First-principles data

1. potassium cobalt fluoride (space group No. 123), external pressure of 1.5 GPa: r²SCAN volume per atom 12.9 Å³ per atom [experiment: KCoF3 (Pm-3m) at ambient pressure: volume 13.49 Å³/atom (diffraction)]
2. bcc molybdenum, external pressure of 20 GPa: LDA volume per atom 14.2 Å³ per atom [experiment: Mo (Im-3m) at ambient pressure: volume 15.57 Å³/atom (diffraction)]
3. Cr3Si-type trimolybdenum silicide: PET-OMAD-S (machine-learned potential) volume per atom 14.3 Å³ per atom [experiment: volume 14.61 Å³/atom (diffraction)]
4. Rb2Fe2Ge2O7 (space group No. 8): PBE+U volume per atom 13.7 Å³ per atom